| Crystal | Space group | System | Theory | Remark | Result | lab value |
|---|---|---|---|---|---|---|
| InGaScAlO6 | Cm | -1.2% biaxial strain in the (001) plane | DFT-PBE | - | calculated Eg 3.0 eV | - |
| oldhamite (CaS) | - | - | GW (G0W0 from PBE) | - | calculated lowest direct bandgap 5.162 eV | smallest direct gap 5.3 eV |
| ordered ZnS0.5Se0.5 | No. 115 | +2.4% biaxial strain parallel to (110) | DFT-HSE06 | - | calculated Eg 2.4 eV | - |
| NiIrSi2 | No. 31 | (001) biaxial strain, ε∥ = +3%, ε⊥ = 0 | DFT-PBE | - | mean distance to the closest neighbouring atom 2.395 Å; shortest Si–neighbor distance in the first coordination shell 2.391 Å; longest Si bond length in the first coordination shell 2.852 Å | - |
| ordered WS0.5Se1.5 | No. 187 | uniaxial strain ∥ [11-20]: -3% | GFN1-xTB (tight binding) | - | average volume per atom 18 A^3/atom | - |
| HfSnSi2O8 | I-4m2 | - | DFT-PBEsol | without LO-TO splitting | highest phonon wavenumber at q = 0 (without LO–TO splitting) 999 cm⁻¹ | - |
| Al5InAs3P3 | P1 | +1.2% uniaxial strain along [100] | PBE0@PBE | - | calculated Eg 2.7 eV | - |
| FeGeSi | No. 69 | - | revPBE | - | magnetic moment 0.0 μB/atom | - |
| TlCuC2O6 | No. 148 | - | MACE-MPA-0 (machine-learned potential) | without LO-TO splitting | highest phonon wavenumber at q = 0 (without LO–TO splitting) 1296 cm⁻¹ | - |
| Mo6SbS8 | No. 148 | - | DFT-PBEsol | doubtful | density of states within about 0.4 eV of the Fermi energy 0.387 states/eV per atom | - |
| ordered MgZr0.5Ti0.5O3 | No. 123 | - | r2SCAN+rVV10 | - | average volume per atom 12 A^3/atom | - |
| CoKRbO2 | No. 19 | - | DFT-r2SCAN | - | maximum local spin moment 2.420 μB | - |
| FeAgRb4F8 | No. 12 | uniaxial strain ∥ [010]: -1% | DFT-PBEsol | not the ground state | average Poisson strain 0.249 % | - |
| zincblende HgSe | - | - | DFT (LDA) | - | longitudinal sound speed in the polycrystalline material 3.055 km/s; aggregate shear-wave velocity VS 1.345 km/s; Debye temperature ΘD from the average sound velocity 148.6 K | Debye temperature 152 K (zinc blende, from elastic constants) |
| CdZnIn4O8 | F-43m | - | DFT-PBE | - | cell length a 9.201 Å; ρ_calc 6.525 g/cm^3; mean distance to the closest neighbouring atom 2.158 Å | - |
| CaCl2 | P42/mnm | - | DFT-PBE | - | calculated Eg 5.3 eV | CaCl2 (Pnnm): band gap 10.5 eV (single crystal, XPS and quantum yield) |
| TaSiC2 | No. 156 | P3m1-type order, 38% pairs of dissimilar atoms | DFT-PBEsol | doubtful: it includes the strain energy of another functional's geometry | ΔHf 0.1 eV atom⁻¹ | - |
| ordered Ga0.5Al0.5Sb | No. 156 | - | GW (G0W0 from PBE) | - | calculated lowest direct bandgap 0.802 eV | - |
| InGa2N3 | No. 146 | - | DFT-PBEsol | - | average volume per atom 13 A^3/atom | - |
| 10H-ZnS | P63mc | -0.5% uniaxial strain along [11-20] | PET-MAD-S 1.6+D3(BJ) (machine-learned potential) | - | total energy per atom referenced to zero strain 0.170 meV/atom; uniaxial stress (tension positive) -0.520 GPa | - |
| AgMn3N | No. 115 | - | rVV10 | - | magnetic moment 0.0 μB/atom | - |
| Mo2Ta | No. 139 | - | DFT (LDA) | - | average volume per atom 16 A^3/atom | - |
| TaSnS3Se | - | sheet, +2% biaxial strain in its plane | DFT-PBE | - | workfunction 5.4 eV | - |
| LiCrAsBr | P3m1 | - | MACE-MPA-0 (machine-learned potential) | - | average volume per atom 20 A^3/atom | - |
| Ba2La2MnO6 | I4/mmm | -0.5% uniaxial strain along [110] | DFT-PBEsol | doubtful | density of states within about 0.4 eV of the Fermi energy 0.201 states/eV per atom; near-EF spin polarization -35.49 % | - |
| MoFeCa2O6 double perovskite | - | -1.5% biaxial strain parallel to (010) | DFT-PBEsol | doubtful | average volume per atom 11 A^3/atom | unstrained MoFeCa2O6 (P21/c): volume 11.52 Å³/atom (diffraction) |
| Ti3Se2Te4 | No. 156 | uniaxial strain ∥ [11-20]: +1.5% | PBE+D3(BJ) | - | average volume per atom 24 A^3/atom | - |
| ordered In0.5Ga0.5S0.5Se0.5 | No. 156 | -3% biaxial strain parallel to (0001) | GLLB-SC | - | direction-averaged hole mass mh (harmonic mean) 0.478 m₀ | - |
| Nb3W | No. 51 | at the lattice parameters of WMo3 | DFT-PBEsol | - | mean distance to the closest neighbouring atom 2.700 Å; average Nb-site bond length (8 nearest neighbors) 2.722 Å | - |
| PbSi2 | No. 8 | - | PET-OMat-S (machine-learned potential) | - | average volume per atom 26 A^3/atom | - |
| stishovite (SiO2) | - | - | WC | - | energy relative to the C2221 phase -27.92 meV/atom | - |
| BiAgKCsBr6 | No. 216 | +1.5% biaxial strain parallel to (110) | PET-MAD-S 1.6 (machine-learned potential) | - | total energy per atom referenced to zero strain 0.329 meV/atom; mean in-plane stress (negative in compression) 0.323 GPa | - |